Computed values

According to r²SCAN, AlRhZn₂ in I4̄m2, #119 has a cell volume per atom of 13.6 Å³ per atom. According to MACE-MPA-0 (machine-learned potential), BaO₃PtSr in C2/m, #12 has a cell volume per atom of 16.9 Å³ per atom. At the r2SCAN-L level, AgRhS₂ in R3̄m, #166 shows a cell volume per atom of 19.6 Å³ per atom. At the PBEsol level, MgHfIrIn in F-43m shows a cell volume per atom of 17.4 Å³ per atom. According to PBEsol, CrFe2Pd2 in I4/mmm (at 1.5 GPa) (remark: doubtful) has a cell volume per atom of 12.4 Å³ per atom. According to SCAN, ordered Mg₀.₆Cd₀.₄Se in I4̄m2, #119 has a cell volume per atom of 27.1 Å³ per atom. At the r²SCAN level, CIn₄N₂O in I4̄2m, #121 shows a cell volume per atom of 16.0 Å³ per atom. At the PBEsol level, BaMgSn in P4/nmm, #129 shows a cell volume per atom of 32.0 Å³ per atom. At the PBEsol level, AuNiYZn in R3m, #160 shows a cell volume per atom of 17.8 Å³ per atom. At the r²SCAN level, AlMnRh₂ in P4/mmm, #123 shows a cell volume per atom of 13.6 Å³ per atom. According to r²SCAN, Cl₆Tl₂W in Fm3̄m, #225 has a cell volume per atom of 26.4 Å³ per atom. At the r2SCAN+D3(BJ)-ATM level, Al₄CO₄ in Cmc2₁, #36 (-1% uniaxial strain along [010]) shows a cell volume per atom of 12.2 Å³ per atom. Experimentally, unstrained Al4CO4 (Cmc21) has a volume of 12.46 Å³/atom (diffraction). According to HSE06, OsAu5 in Cmmm has a cell volume per atom of 16.9 Å³ per atom. At the LDA level, TaAlSi in Fdd2 shows a cell volume per atom of 15.0 Å³ per atom. At the PET-OMat-S (machine-learned potential) level, Ti5WAu2 in P-4m2 shows a cell volume per atom of 16.5 Å³ per atom. According to PET-OMat-S (machine-learned potential), wurtzite MgSe in P6₃mc, #186 (-3% biaxial strain in the (10-10) plane) has a cell volume per atom of 26.1 Å³ per atom.